Calculated properties

According to revPBE, LiMnPO4 [P-421m] (remark: not the ground state) has a formation enthalpy of -1.96 eV/atom.
At the r2SCAN level, B1 lithium chloride ((110) plane strained biaxially by +2%, remaining dimensions unchanged) shows a total energy per atom referenced to zero strain of 3.230 meV/atom and an average in-plane stress (σxx + σyy)/2 (tensile > 0) of 1.591 GPa.
At the PBEsol level, PbVO3 [P4mm] (+1.6% biaxial strain in the (110) plane) shows a cell volume per atom of 13.6 Å³ per atom. Measurements on unstrained PbVO3 (P4mm) find a volume of 13.53 Å³/atom (300 K, diffraction).
According to PBEsol, delta′-niobium nitride [P63/mmc] (at 5 GPa) has an electronic density of states near the Fermi level (within about 0.2 eV) of 0.197 states/eV per atom and an average vF of 4.865 10⁵ m/s.
At the MACE-MPA-0 (machine-learned potential) level, InFeNiO4 [R3m] shows a cell volume per atom of 12.3 Å³ per atom.
According to revPBE, a 2D sheet of molybdenum disulfide has an ionization energy of 5.85 eV.
At the revPBE level, Cu2PbO2 [C2/c] shows a formation enthalpy of -0.60 eV/atom.
According to PBEsol, WNbO4 [Cmmm] (remark: without LO-TO splitting) has a highest phonon wavenumber at q = 0 (without LO–TO splitting) of 711 cm^-1.
At the PBEsol level, Na2As2SnS6 [P-3] shows an elastic stiffness constant C13 of 15.18 GPa, an elastic stiffness constant C33 of 44.40 GPa, an elastic stiffness constant C44 of 11.47 GPa, a Poisson's ratio (Voigt–Reuss–Hill average) of 0.281, a polycrystalline longitudinal elastic wave velocity vl of 4.064 km s⁻¹ and a polycrystalline shear wave velocity of 2.242 km s⁻¹.
At the LDA level, CrN [I4/mmm] shows a maximum local spin moment of 1.550 Bohr magnetons. Measurements on CrN (NaCl type) find an ordered moment of 2.4 μB (for Cr, low temperature, neutron diffraction).
According to LDA, FeCoPt [C2/m] has a cell volume per atom of 12.1 Å³ per atom.
According to PBE+U, Mn3SbF12 [Im-3m] has a lattice parameter along the a axis of 8.142 Å.
At the PBE level, Co2CuAl2 [R-3m] (remark: doubtful) shows a net spin moment of 0.51 Bohr magnetons per atom.
At the PBE level, InAlN2 [R-3m] (fixed ScAlN2 cell) shows a softest optical mode frequency at q = 0 (negative if unstable) of 209.8 cm^-1 and a mean electronic dielectric constant ε∞ of 6.914.
According to B3LYP, AlTlS2 [P63/mmc] (fixed ScTlS2 cell) has a theoretical min. direct gap of 2.691 eV.
According to SevenNet-l3i5 (machine-learned potential), Cd4S3Se [P3m1] has a B0 of 51 GPa.
At the PBEsol level, LiNaClBr [R3m] (biaxially strained by +3% in the (0001) plane) shows a static εr of 11.7.
According to PBE+D3(BJ), indium monosulfide [C2/m] (biaxially strained by +1% in the (001) plane) has an average electron effective mass of 0.26 mₑ. Experiment gives unstrained InS (orthorhombic, Pnnm) an electron mass of 0.4 m_e.
According to PBE, Li2PbNAs [P4/mmm] (biaxially strained by -0.5% in the (001) plane) (remark: without LO-TO splitting) has a highest phonon wavenumber at q = 0 (without LO–TO splitting) of 526 cm^-1.
According to PBE, SiGe3 [P3m1] (biaxially strained by +0.75% in the (0001) plane) has a cell volume per atom of 23.2 Å³ per atom.
At the SevenNet-0 (machine-learned potential) level, InGa2AlS6 [R3] (remark: without LO-TO splitting) shows a highest phonon wavenumber at q = 0 (without LO–TO splitting) of 335 cm^-1.
At the GFN1-xTB (tight binding) level, a 2D sheet of tungsten disulfide (uniaxial ΔL/L0 = +0.8% along the in-plane direction orthogonal to a shortest lattice vector) shows a total energy per atom referenced to zero strain of 0.653 meV/atom and a uniaxial stress (tension positive) of 0.880 N/m.
According to PBE, MoN [P63/mmc] has a DOS at the Fermi level of 0.364 states/eV per atom.
According to PBE, CuNiSn2 [P-3m1] (fixed AgNiSn2 cell) has an electronic density of states near the Fermi level (within about 0.2 eV) of 0.449 states/eV per atom and an average vF of 7.788 10⁵ m/s.